DFT results

In experiments on SrLuCuS3 (Cmcm), the volume is 21.15 Å³/atom (298 K, diffraction). With r2SCAN+SOC, we obtain for SrLuCuS3 in Cmcm an average volume per atom of 21 Å^3/atom.

With PBEsol, we obtain for rhombohedral Pt₃Ag₅ in R-3m, rhombohedral an average volume per atom of 16 Å^3/atom.

With rev-vdW-DF2, we obtain for ZrTi2InC in P4/mmm an average volume per atom of 16 Å^3/atom.

With HSE06, we obtain for monoclinic In₂GaAlP₂As₂ in Cm, monoclinic an average volume per atom of 24 Å^3/atom.

Experimentally, unstrained BaSi2 (P-3m1) has a volume of 25.20 Å³/atom (diffraction). With r2SCAN, we obtain for BaSi2 in P4332 (+1.5% uniaxial strain along [001]) an average volume per atom of 26 Å^3/atom.

Calculations on orthorhombic Sc₆Ir₃Cu₂Ag in Immm, orthorhombic with HSE06 yield an average volume per atom of 17 Å^3/atom.

Measurements on PbO (P4/nmm) find a volume of 19.65 Å³/atom (30 K, diffraction). Calculations on tetragonal plumbous oxide in P4₂/mnm, tetragonal with SevenNet-0 (machine-learned potential) yield an average volume per atom of 20 Å^3/atom.

With optB86b-vdW, we obtain for tetragonal Pb₃SSe₂ in I4/mmm, tetragonal an average volume per atom of 28 Å^3/atom.

With r2SCAN, we obtain for orthorhombic MgPd₅ in Cmmm, orthorhombic (pressurized to 4.5 GPa) an average volume per atom of 15 Å^3/atom.

Calculations on trigonal KTlS in P3m1, trigonal with r2SCAN yield an average volume per atom of 32 Å^3/atom.

Calculations on rhombohedral RbBrCl₂ in R-3m, rhombohedral with PET-MAD-S 1.6 (machine-learned potential) yield an average volume per atom of 31 Å^3/atom.

Measurements on Li3Tl (Fm-3m) find a volume of 18.55 Å³/atom (diffraction). With rev-vdW-DF2, we obtain for cubic Li₃Tl in Fm-3m, cubic an average volume per atom of 19 Å^3/atom.